crystal & space group & case & functional & result & observed \\
\hline
MgCoCl$_4$ & P2/m & double counting: following, kelvin: 600 & PBEsol+DMFT at 600 K & mean lasting moment of the Co atoms by DMFT 2.9 μB & - \\
TlCrCl3 & Pnma & - & r²SCAN+rVV10 & density 5.00 g/cm³; energy above competing phases 18 meV/atom; cohesive energy 3.36 eV/atom & - \\
In$_2$TeSe$_2$ & I4$_1$md & - & r²SCAN+rVV10 & density 5.04 g/cm³; energy above competing phases 7 meV/atom; cohesive energy 3.22 eV/atom & - \\
LiFe2F5 & Fddd & - & r²SCAN+U & volume 13.6 Å³/atom & - \\
elpasolite Cs$_2$KGaF$_6$ & - & - & r²SCAN0 & formation energy -3.16 eV/atom & - \\
SrCoOSe & R3m & - & r²SCAN+rVV10 & net magnetic moment 0.00 μB/atom & - \\
UTaN$_2$ & Pnma & - & DFT (r2SCAN) & shear modulus 130 GPa; Young's modulus 332 GPa & - \\
Sr$_4$Ag$_2$C$_6$Se$_5$ & R32 & - & r²SCAN+rVV10 & bulk modulus 68 GPa & - \\
Ba$_6$FeO$_7$ & Immm & - & r²SCAN+U & volume 19.7 Å³/atom & - \\
CuFeSe$_2$ (copper iron diselenide) & P$\bar{4}$2m & - & DFT (r2SCAN) & formation energy -0.39 eV/atom & - \\
NaLi$_2$Ba$_3$F$_9$ & P6$_3$/mmc & compare: mixture & RPBE & band gap in RPBE 6.83 eV & - \\
IrTeBr & P63mc & - & r²SCAN+rVV10 & volume 25.4 Å³/atom & - \\
FeTaO$_4$ (iron orthotantalate) & P2/c & - & DFT-PBE & largest atomic moment 3.73 μB; magnetisation 0.00 T; lead of parallel spins over the best other order -57 meV per magnetic atom & FeTaO4 (P42/mnm): ordered moment = 2.96 μB (for Fe, 77 K) \\
LuOBr (lutetium oxide bromide) & P4/nmm & - & HSEsol & calculated band gap 5.52 eV & - \\
LiAgF$_4$ & C2/m & - & DFT (r2SCAN) & formation energy -1.88 eV/atom & - \\
BaBeSi$_2$O$_6$ & P2$_1$/c & - & DFT (r2SCAN) & formation energy -3.15 eV/atom & - \\
KIn(CN2)2 & C2/m & - & DFT (r2SCAN) & volume 15.2 Å³/atom & - \\
NaGaF4 & I41/a & - & r²SCAN0 & volume 12.0 Å³/atom & - \\
NaAlTe2 & I4/mcm & - & hybrid DFT (HSE06) & net magnetic moment 0.00 μB/atom & - \\
Ni$_2$O(CN$_2$) & P$\bar{6}$m2 & - & r²SCAN+rVV10 & density 5.17 g/cm³; energy above competing phases 55 meV/atom; cohesive energy 5.36 eV/atom & - \\
rucklidgeite (PbBi$_2$Te$_4$) & R$\bar{3}$m & - & HSE06 with spin-orbit coupling & calculated band gap 0.07 eV & band gap = 0.23 eV (an indirect gap, at 17 K, by angle-resolved photoemission, on a single crystal) \\
KBS$_3$ & P2$_1$/c & - & DFT (r2SCAN) & net magnetic moment 0.00 μB/atom & - \\
Na$_4$SnO$_3$ & Cc & - & DFT (r2SCAN) & net magnetic moment 0.00 μB/atom & - \\
AlN & Fm-3m & - & DFT-PBE & net magnetic moment 0.00 μB/atom & - \\